Calculated properties

formula; space group; measured; method; calculated energy band gap [eV]
SrLa2Ir3Sn3; Amm2; -; DFT (PBE); 0.0
Ag1 Al5 S8; C2, monoclinic; -; HSE06 hybrid DFT; 2.9
Li3AuTe2; Ibam; -; HSE06 hybrid DFT; 1.9
Cs1 O2 Sc1; P2₁/c, monoclinic; -; r2SCAN meta-GGA; 1.8
Cd2 O7 Sb2; Fd3̄m, cubic; -; r2SCAN+rVV10; 1.4
Bi2 O9 Te3; P6₃/m, hexagonal; -; r2SCAN meta-GGA; 2.8
Ca3Be2F10; P-1; -; HSE06 hybrid DFT; 9.2
Al1 Na1 Te2; I4̄2d, tetragonal; -; r2SCAN+rVV10; 2.8
In1 O4 Rb2 Sc1; Pm, monoclinic; -; HSE06 hybrid DFT; 4.4
γ-CuI; F4̄3m, cubic; band gap = 2.95 eV; PBE0; 3.3
Y2O2(CO3); Cmcm; -; HSE06 hybrid DFT; 6.0
Ba1 H1 N1; I4mm, tetragonal; -; r2SCAN+rVV10; 1.9
Hg1 O3 Ti1; R3̄c, rhombohedral; -; HSE06 hybrid DFT; 2.8
Br1 Cl2 Gd1; P2₁/m, monoclinic; -; r2SCAN+rVV10; 3.0
Ag3 Nb1 S4; P4̄3m, cubic; -; r2SCAN meta-GGA; 0.7
ordered GaSe₀.₅S₀.₅; R3m, rhombohedral; -; HSE06+D3; 1.9